How well do first-principles methods describe tiemannite (HgSe)?

### Highest zone-center phonon (calculated without LO-TO splitting)
| source | value | notes |
|---|---|---|
| DFT-PBEsol | 125.4 cm⁻¹ | calculated |
| Stillinger-Weber (force field) | 216.3 cm⁻¹ | calculated |
| PBE0 | 118 cm⁻¹ | calculated |
| B3LYP | 105 cm⁻¹ | calculated |
| HSE06+D3 | 133 cm⁻¹ | calculated |
| optB86b-vdW | 118 cm⁻¹ | calculated |
| DFT (r2SCAN) | 115.5 cm⁻¹ | calculated |
| hybrid DFT (HSE06) | 119 cm⁻¹ | calculated |
| DFT-PBE | 110 cm⁻¹ | calculated |
| rev-vdW-DF2 | 115.3 cm⁻¹ | calculated |
| vdW-DF-cx | 122 cm⁻¹ | calculated |
| PET-MAD-S 1.6 (machine-learned potential) | 111.3 cm⁻¹ | calculated |
| r2SCAN0 | 118 cm⁻¹ | calculated |
| DFT (LDA) | 136.8 cm⁻¹ | calculated |
| lab | 133 cm⁻¹ | 90 K, Raman scattering |

### Lattice constant a
| source | value | notes |
|---|---|---|
| DFT-PBEsol | 6.146 Å | calculated |
| BEEF-vdW | 6.34 Å | calculated |
| revTPSS | 6.196 Å | calculated |
| DFT (LDA) | 6.072 Å | calculated |
| hybrid DFT (HSE06) | 6.176 Å | calculated |
| DFT-PBE | 6.264 Å | calculated |
| revPBE | 6.328 Å | calculated |
| OFR2 | 6.141 Å | calculated |
| DFT (r2SCAN) | 6.192 Å | calculated |
| r2SCAN+D4 | 6.159 Å | calculated |
| MS2 | 6.151 Å | calculated |
| PBE0 | 6.174 Å | calculated |
| r2SCANh | 6.164 Å | calculated |
| rev-vdW-DF2 | 6.212 Å | calculated |
| lab | 6.084 Å | cubic |
| lab | 6.086 Å | - |
| lab | 6.08 Å | - |
| lab | 6.07 Å | zinc blende, 300 K |

### Bulk modulus
| source | value | notes |
|---|---|---|
| HSEsol | 56.4 GPa | calculated |
| PBE0 | 51.2 GPa | calculated |
| DFT (r2SCAN) | 50 GPa | calculated |
| RPBE | 35.9 GPa | calculated |
| DFT (LDA) | 57.58 GPa | calculated |
| DFT-PBE | 42.55 GPa | calculated |
| revTPSS | 45.9 GPa | calculated |
| BEEF-vdW | 36.6 GPa | calculated |
| WC | 51.24 GPa | calculated |
| PET-MAD-S 1.6 (machine-learned potential) | 45.96 GPa | calculated |
| revPBE+D3(BJ) | 49 GPa | calculated |
| rev-vdW-DF2 | 46 GPa | calculated |
| hybrid DFT (HSE06) | 50.7 GPa | calculated |
| DFT-PBEsol | 51.49 GPa | calculated |
| lab | 50 GPa | - |
| lab | 51.6 GPa | zinc blende, high-pressure elastic constant measurement |
| lab | 51.7 GPa | zincblende |

### Formation energy
| source | value | notes |
|---|---|---|
| RPBE | -0.062 eV/atom | calculated |
| RPA@r2SCAN | -0.204 eV/atom | calculated |
| r2SCAN, corrected for spin-orbit coupling | -0.271 eV/atom | calculated |
| PET-MAD-S 1.6 (machine-learned potential) | -0.258 eV/atom | calculated |
| hybrid DFT (HSE06) | -0.322 eV/atom | calculated |
| r2SCAN+D3(BJ) | -0.267 eV/atom | calculated |
| DFT (r2SCAN) | -0.256 eV/atom | calculated |
| DFT-PBEsol | -0.206 eV/atom | calculated |
| r2SCAN+D4 | -0.246 eV/atom | calculated |
| PET-OMat (a learned potential that was trained on PBE), at its own relaxed structure and not DFT's | -0.19 eV/atom | calculated |
| MACE-MPA-0+D3(BJ) (machine-learned potential) | -0.193 eV/atom | calculated |
| DFT (LDA) | -0.184 eV/atom | calculated |
| BLYP | -0.053 eV/atom | calculated |
| vdW-DF3-opt2 | -0.136 eV/atom | calculated |
| lab | -59.413 kJ/mol, or -0.30789 eV/atom | formation enthalpy, sphalerite, 298 K |
| lab | -57.011 kJ/mol, or -0.29544 eV/atom | formation enthalpy, α, 298 K |
| lab | -10.35 kcal/mol, or -0.2244 eV/atom | formation enthalpy, 298 K |
| lab | -10.4 kcal/mol, or -0.225 eV/atom | formation enthalpy, 298 K |

### Cohesive energy
| source | value | notes |
|---|---|---|
| RPA, on the r2SCAN+rVV10 structure | 1.61 eV/atom | calculated |
| DFT-PBE | 1.61 eV/atom | calculated |
| the RPA on formation and cohesion (on r2SCAN's orbitals) | 1.61 eV/atom | calculated |
| r2SCAN+rVV10 | 1.95 eV/atom | calculated |
| DFT (r2SCAN) | 1.75 eV/atom | calculated |
| lab | 80 kcal/mol, or 1.73 eV per atom | - |
| lab | 344 kJ/mol, or 1.78 eV per atom | heats of formation |

### Melting point
| source | value | notes |
|---|---|---|
| DFT (r2SCAN) | 903 K | calculated |
| lab | 1072 K | handbook value |
| lab | 1070 K | sphalerite |
| lab | 798 °C, or 1071 K | zincblende |
| lab | 800 °C, or 1073 K | zinc blende |

### Density
| source | value | notes |
|---|---|---|
| DFT (r2SCAN) | 7.818 g/cm³ | calculated |
| r2SCAN+D4 | 7.95 g/cm³ | calculated |
| DFT (LDA) | 8.238 g/cm³ | calculated |
| r2SCAN+rVV10 | 8 g/cm³ | calculated |
| HSEsol | 8.19 g/cm³ | calculated |
| PBE+D3(BJ) | 7.895 g/cm³ | calculated |
| vdW-DF3-opt2 | 7.8 g/cm³ | calculated |
| DFT-PBE | 7.553 g/cm³ | calculated |
| DFT-PBEsol | 7.999 g/cm³ | calculated |
| lab | 8.25 g/cm³ | sphalerite |

### C11
| source | value | notes |
|---|---|---|
| SevenNet-0 (machine-learned potential) | 48.67 GPa | calculated |
| DFT (r2SCAN) | 59.4 GPa | calculated |
| DFT-PBEsol | 61.4 GPa | calculated |
| PET-OMat-S (machine-learned potential) | 50.12 GPa | calculated |
| DFT (LDA) | 67.84 GPa | calculated |
| PET-MAD-S 1.6+D3(BJ) (machine-learned potential) | 55.74 GPa | calculated |
| MS2 | 59.5 GPa | calculated |
| PBE0 | 63.2 GPa | calculated |
| Stillinger-Weber (force field) | 70.47 GPa | calculated |
| hybrid DFT (HSE06) | 62.6 GPa | calculated |
| r2SCANh | 62.5 GPa | calculated |
| SevenNet-0+D3(BJ) (machine-learned potential) | 53.44 GPa | calculated |
| RPBE | 45.9 GPa | calculated |
| SG4 | 60.5 GPa | calculated |
| lab | 59.5 GPa | single crystal, 298 K |

### C12
| source | value | notes |
|---|---|---|
| DFT-PBE | 37.6 GPa | calculated |
| OFR2 | 46.7 GPa | calculated |
| DFT (r2SCAN) | 45.29 GPa | calculated |
| DFT (LDA) | 52.45 GPa | calculated |
| hybrid DFT (HSE06) | 44.7 GPa | calculated |
| PBE0 | 45.2 GPa | calculated |
| BEEF-vdW | 32.6 GPa | calculated |
| MACE-MPA-0 (machine-learned potential) | 35.49 GPa | calculated |
| PBE+D3(BJ) | 44.29 GPa | calculated |
| PET-OMAD-S (machine-learned potential) | 44.7 GPa | calculated |
| PET-OMat-S (machine-learned potential) | 34.05 GPa | calculated |
| SevenNet-l3i5 (machine-learned potential) | 38.35 GPa | calculated |
| DFT-PBEsol | 46.5 GPa | calculated |
| SCAN | 45.9 GPa | calculated |
| lab | 43.1 GPa | at 300 K, by pulse-echo sound-velocity measurements |
| lab | 51.9 GPa | - |

### C44
| source | value | notes |
|---|---|---|
| DFT (LDA) | 23.03 GPa | calculated |
| SevenNet-0 (machine-learned potential) | 13.4 GPa | calculated |
| PBE+D3(BJ) | 19.8 GPa | calculated |
| revPBE+D3(BJ) | 17.6 GPa | calculated |
| r2SCAN+rVV10 | 19.9 GPa | calculated |
| DFT-PBE | 21 GPa | calculated |
| optB88-vdW | 18.1 GPa | calculated |
| PBE+D3 | 18.3 GPa | calculated |
| hybrid DFT (HSE06) | 24.3 GPa | calculated |
| SG4 | 21.85 GPa | calculated |
| PBEsol+D3(BJ) | 17.86 GPa | calculated |
| DFT-PBEsol | 22.3 GPa | calculated |
| r2SCAN+D4 | 20.8 GPa | calculated |
| DFT (r2SCAN) | 21.24 GPa | calculated |
| lab | 22 GPa | at 300 K, by pulse-echo sound-velocity measurements |
| lab | 23.07 GPa | 0 K, 10 MHz ultrasonic pulse-echo |
| lab | 22.7 GPa | ultrasonic wave velocities |
| lab | 23 GPa | single crystal |